DFT results

DFT (PBEsol) gives Ta2W2Mo (space group Fmm2) a longest distance from Ta to its first shell of neighbours of 3.300 Å.
DFT (PBEsol) predicts that LuScAl2O6 (space group Imm2) has a density of 6.324 g/cm³, a mean distance to the nearest neighbour of 1.931 Å, a lattice constant a of 5.148 Å, a lattice constant b of 7.396 Å, a lattice constant c of 5.101 Å and a mean distance from the Lu site to its 5 nearest neighbours of 2.232 Å.
DFT (PBE) gives TiTaSi4 (space group Amm2) a density of states within about 0.2 eV of the Fermi level of 0.431 states/eV per atom.
DFT (PBEsol) predicts that In2Ga5AlN8 (space group Cm) has a calculated band gap of 1.15 eV.
DFT (PBE) gives IrPdSi2 (space group Pmc21) a density of states within about 0.2 eV of the Fermi level of 0.204 states/eV per atom.
DFT (PBEsol) gives TaNbSi2C4 (space group P3m1) (P3m1 order with 30% unlike pairs) a formation energy of 0.08 eV per atom.
DFT (r2SCAN) predicts that iridium dioxide (space group Pa-3) has a density of states within about 0.4 eV of the Fermi level of 0.616 states/eV per atom, a shear modulus (Hill average) of 156.9 GPa, a Young's modulus (Hill average) of 405.7 GPa, an energy relative to the rutile structure of 86.79 meV/atom, a Poisson's ratio (Hill average) of 0.293 and a longitudinal speed of sound in a polycrystal of 6.468 km/s.
DFT (PBEsol) predicts that Al3PAsSb (space group P3m1) has a lowest optical phonon at the zone centre (negative if imaginary) of 52.70 cm⁻¹.
DFT (PBE) gives In2CTe (space group R3m) (+0.75% uniaxial strain along [0001]) a lattice constant a of 3.996 Å, a lattice constant c of 22.21 Å, a density of 5.989 g/cm³, a mean distance to the nearest neighbour of 2.391 Å, a shortest distance from Te to its first shell of neighbours of 2.826 Å and a longest distance from Te to its first shell of neighbours of 3.222 Å.
DFT (r2SCAN) predicts that IrPt7Si8 (space group Pm) (+3% biaxial strain in the (100) plane) has a volume of 15.5 Å³ per atom.
DFT (r2SCAN) predicts that K3BiMn2O6 (space group Fddd) has a magnetic moment of 0.00 μB per atom.
DFT (PBE) gives magnesium metasilicate (space group R3c) (+1.2% biaxial strain in the (0001) plane) a lattice constant a of 4.936 Å, a lattice constant c of 12.49 Å, a density of 3.796 g/cm³, a mean distance to the nearest neighbour of 1.832 Å, a shortest distance from O to its first shell of neighbours of 1.780 Å and a longest distance from O to its first shell of neighbours of 2.157 Å. Experimentally, unstrained MgSiO3 (enstatite, Pbca) has a density of 3190 kg/m³.
PET-OMAD-S (machine-learned potential) gives InGaNSb (space group Pmc21) (+1% uniaxial strain along [001]) an energy relative to the unstrained cell of 0.747 meV/atom and a uniaxial stress, positive in tension of 1.154 GPa.
DFT (r2SCAN) predicts that Ag2Mn3NbO8 (space group C2/m) has a largest spin moment on one atom of 3.820 μB.
PET-OMat-S (machine-learned potential) gives MgHg4Se5 (space group I-4m2) a bulk modulus of 42 GPa.
WC gives AlGaB2As4 (space group P-42m) a hole mass (harmonic mean over directions) of 0.196 m_e, a shear modulus (Hill average) of 62.96 GPa, a Young's modulus (Hill average) of 155.2 GPa, an elastic constant C11 of 148.9 GPa and an elastic constant C12 of 67.23 GPa.
DFT (LDA) predicts that berndtite (tin(IV) sulfide) (space group P-3m1) has a volume of 21.7 Å³ per atom.
MACE-MPA-0 (machine-learned potential) predicts that TaSbO5 (space group Pm) (remark: doubtful) has a lowest optical phonon at the zone centre (negative if imaginary) of 26.52 cm⁻¹.
DFT (PBEsol) gives TaHf2N3 (space group P-6m2) (on the lattice of TaNb2N3) a density of states within about 0.2 eV of the Fermi level of 0.511 states/eV per atom.
DFT (PBEsol) gives InGaP2 (space group P3m1) (-4.5% biaxial strain in the (0001) plane, other dimensions held) a mean distance to the nearest neighbour of 2.360 Å, a shortest distance from In to its first shell of neighbours of 2.431 Å and a longest distance from In to its first shell of neighbours of 2.486 Å.
DFT (PBE) gives SnPtS4 (space group Imma) (+1.5% shear strain between [100] and [010]) a hole mass (harmonic mean over directions) of 0.679 m_e.
DFT (PBE) predicts that SrAl2Ge2 (space group P-3m1) (on the lattice of CaAl2Ge2) has a density of states within about 0.2 eV of the Fermi level of 0.127 states/eV per atom.
DFT (r2SCAN) gives Ba3HfSn2O9 (space group P4/mmm) (-2% biaxial strain in the (001) plane) a volume of 13.8 Å³ per atom.
revTPSS predicts that tantalum mononitride (space group P-62m) (-2% biaxial strain in the (0001) plane) has a volume of 11.0 Å³ per atom. In experiments on unstrained TaN (P-62m), the volume is 11.34 Å³/atom (diffraction).